DFT results

| crystal | symmetry | system | measured | method | remark | result |
|---|---|---|---|---|---|---|
| Al6N2P3As | P3m1 | - | - | GGA-PBEsol | - | atomic volume 17.2 Å3/atom |
| low cristobalite (SiO2) | - | +4.5% [001]/[100] shear strain | SiO2 (amorphous): electron mass = 0.5 m_e (film, tunnelling effective mass, thermally grown thin oxide, Fowler-Nordheim tunnelling) | r²SCAN | - | conduction-band effective mass 0.53 m₀ |
| C2H5N11O2 | #2 | at 4.5 GPa | - | r²SCAN+D3(BJ) | doubtful | hole effective mass (harmonic mean over directions) 6.760 m₀ |
| Sc2GaSb | Cmcm | -3.6% uniaxial strain along [001], other dimensions held | - | HSEsol | - | electronic density of states near the Fermi level (within about 0.2 eV) 0.374 states/eV per atom; energy relative to the unstrained structure 13.82 meV/atom; uniaxial normal stress (compression negative) -5.323 GPa |
| Fe4CoGe2 | R-3m | - | - | BEEF-vdW | doubtful: it includes the strain energy of another functional's geometry | ΔHf -0.06 eV/atom |
| Nb4Se3S5 | #156 | - | - | DFT-LDA | doubtful: it includes the strain energy of another functional's geometry | ΔHf -1.03 eV/atom |
| InGaAl6As8 | #8 | - | - | GGA-PBEsol | - | atomic volume 23.5 Å3/atom |
| β-BeO | - | +3% biaxial strain parallel to (100), zero out-of-plane strain | unstrained BeO (bromellite, P63mc): refractive index = 1.725 | GGA-PBEsol | - | energy at which optical absorption first reaches 10 per micrometre 7.264 eV; reflectance (589 nm) 7.614 %; refractive index n (λ = 589 nm) 1.762; extinction coefficient k at 589 nm 0.000; refractive index n (λ = 193 nm) 2.022; extinction coefficient k at 193 nm 0.003 |
| MgGeIn2Sb2O8 | Cm | on the lattice of MgGeAl2In2O8 | - | GGA-PBEsol | - | conduction-band effective mass 0.93 m₀ |
| CdSbO2F | #11 | -2% [010] uniaxial strain | - | r²SCAN+D3(BJ) | - | conduction-band effective mass 1.00 m₀ |
| 1T-TiS2 | - | +2% [0001] uniaxial strain | - | DFT-LDA | - | electronic density of states near the Fermi level (within about 0.2 eV) 0.228 states/eV per atom; avg. Fermi velocity vF 3.735 10⁵ m/s; energy relative to the unstrained structure 1.226 meV/atom; uniaxial normal stress (compression negative) 1.119 GPa |
| CdS | R3m | +3% uniaxial strain along [1-100] | unstrained CdS (F-43m): volume = 24.81 Å³/atom (diffraction) | GGA-PBEsol | - | atomic volume 25.0 Å3/atom |